First-principles data

crystal, symmetry, system, functional, remark, result, observed
HfTaSi₂, R3̄m, +1% uniaxial strain along [11-20], GGA-PBE, -, average DOS within approximately ±0.2 eV of the Fermi level 0.528 states/eV per atom; average Fermi velocity 4.755 10⁵ m/s, -
NiCr₂S₄, Fd3̄m, -, PET-OMat-S (machine-learned potential), without LO-TO splitting, highest-frequency Γ mode without LO–TO splitting 365 cm-1, -
Ba₂PbSnO₆, P4/mmm, -, GGA-PBE, -, formation enthalpy -1.85 eV atom⁻¹, -
K₄V₂O₇, C2/m, -, r²SCAN, -, largest local spin magnetic moment μ_spin 0.000 μ_B, -
Mo, Im-3m, "+2.4% biaxial strain in the (001) plane, other dimensions held", GGA-PBEsol, -, average DOS within approximately ±0.2 eV of the Fermi level 0.640 states/eV per atom; average Fermi velocity 7.597 10⁵ m/s; strain energy 34.44 meV per atom; average in-plane stress (σ_xx + σ_yy)/2 (tensile > 0) 14.17 GPa, -
Ba₃S₂Se, P6̄m2, -, PET-MAD-S 1.6 (machine-learned potential), -, single-crystal elastic constant C44 23.68 GPa; ν (Hill average) 0.273; polycrystalline longitudinal sound velocity 3.978 km/s; S-wave velocity of the polycrystalline material 2.224 km/s; Debye temperature from elastic wave velocities 227.2 K, -
C, Fd-3m, "+1% biaxial strain in the (111) plane, other dimensions held", non-SCC DFTB (tight binding), -, strain energy 4.710 meV per atom; average in-plane stress (σ_xx + σ_yy)/2 (tensile > 0) 12.93 GPa, -
NaFeO2, R-3m, -, GGA-PBEsol, -, average DOS within approximately ±0.2 eV of the Fermi level 0.801 states/eV per atom; average Fermi velocity 0.524 10⁵ m/s; electron spin polarization in an energy window around E_F -100 %; largest local spin magnetic moment μ_spin 0.933 μ_B, "NaFeO2 (β, Pna21): ordered moment 4.2 μB (for Fe, 290 K)"
Bi₃As, Cm, -, GGA-PBE, -, crystallographic density D_x 8.857 g/cm3; average nearest-neighbour interatomic distance 2.906 angstrom; unit-cell parameter a 8.253 angstrom; lattice parameter b 4.401 angstrom; c lattice constant 7.630 angstrom; cell angle beta (conventional cell) 108.3 degrees, -
Li₂CuTlAs₂, R3m, at 10 GPa, PET-OMat-S (machine-learned potential), -, cell volume per atom 16.9 Å³ per atom, -
alpha-NiS, P63/mmc, +0.75% uniaxial strain along [1-100], GGA-PBE, -, cell volume per atom 13.4 Å³ per atom, unstrained NiS (P63/mmc): volume 13.60 Å³/atom (diffraction)
CdSeMoO₆, -, "2D form, -1.5% biaxial strain in its plane", GGA-PBEsol, -, ionization potential (IP) 8.49 eV, -
BiSbSe3, -, sheet, LDA, doubtful, ionization potential (IP) 5.94 eV, -
Hf₂ZrTiO₈, P2/m, +1.5% uniaxial strain along [001], r²SCAN, -, cell volume per atom 12.1 Å³ per atom, -
GeBiSbTe₄, -, 2D form, WC, -, ionization potential (IP) 5.15 eV, -
CoNiAl₂, P4/mmm, -, r²SCAN, -, average DOS within approximately ±0.2 eV of the Fermi level 0.339 states/eV per atom; average Fermi velocity 6.351 10⁵ m/s; electron spin polarization in an energy window around E_F 20.36 %; largest local spin magnetic moment μ_spin 0.805 μ_B, -
TaVO5, P21/m, -, GGA-PBEsol, -, average electron effective mass 3.00 m₀, -
Mg₄CBr₄, I4/mmm, -, PET-OMat-S (machine-learned potential), -, single-crystal elastic constant C11 49.75 GPa; single-crystal elastic constant C12 79.61 GPa; single-crystal elastic constant C13 32.62 GPa; single-crystal elastic constant C33 83.43 GPa; single-crystal elastic constant C44 17.17 GPa, -
Cd₂HgSeTe₂, I4̄m2, -, PET-OMAD-S (machine-learned potential), -, cell volume per atom 32.2 Å³ per atom, -
chalcopyrite ZnGeP2, I-42d, +0.5% uniaxial strain along [001], optB88-vdW, -, cell volume per atom 20.9 Å³ per atom, unstrained ZnGeP2 (I-42d): volume 20.05 Å³/atom (diffraction)
FeI2, -, "sheet, +2% uniaxial strain along a shortest lattice vector", LDA, -, net magnetic moment μ 1.33 μB/atom, -
PtCoO₂ delafossite, -, "-4.5% uniaxial strain along [11-20], other dimensions held", r²SCAN, -, average nearest-neighbour interatomic distance 1.898 angstrom; shortest bond length from Pt to its first coordination sphere 1.989 angstrom; maximum first-shell bond length around platinum 1.989 angstrom, -
SiGe, R3̄m, +0.5% uniaxial strain along [0001], LDA, -, strain energy 0.257 meV per atom; σ_uniaxial (tensile > 0) 0.821 GPa, -
CdTaSbO₆, F4̄3m, -, GGA-PBE, -, cell volume per atom 13.8 Å³ per atom, -
CdSnGe₂O₇, C2, -2.4% biaxial strain in the (001) plane, MACE-MPA-0+D3(BJ) (machine-learned potential), -, strain energy 7.311 meV per atom; average in-plane stress (σ_xx + σ_yy)/2 (tensile > 0) -3.822 GPa, -
Mg3MnZn2O6, P3m1, -, MACE-MPA-0 (machine-learned potential), not the ground state, cell volume per atom 12.5 Å³ per atom, -
Mg₂CdCaO₄, Cm, -, r²SCAN, -, calculated smallest direct gap 2.427 eV, -
MgZn₂Se₃, P3m1, on the lattice of MgZn2S3, GGA-PBEsol, -, calculated band-gap energy 2.00 eV, -
CuAu-I ordered InGaAs₂, P4̄m2, "+3% uniaxial strain along [110], other dimensions held", AM05, without LO-TO splitting, highest-frequency Γ mode without LO–TO splitting 228 cm-1, -
Zr₄MoC₅, R3̄m, +0.8% uniaxial strain along [0001], GGA-PBEsol, -, cell volume per atom 12.2 Å³ per atom, -
BaSrHf₂O₆, Amm2, -, GGA-PBEsol, -, calculated band-gap energy 3.62 eV, -
Ga₄SeTe₅, Cm, -, r²SCAN+rVV10, -, average DOS within approximately ±0.2 eV of the Fermi level 0.248 states/eV per atom, -